Calculated properties

Crystal  Space group  Functional  V/N [Å^3/atom]  observed
Ti4ZrHfN6  Pm  MACE-MPA-0 (machine-learned potential)  10.5  -
CaCu5-type Pt5Sr  -  DFT (PBEsol)  18.3  volume = 18.35 Å³/atom (diffraction)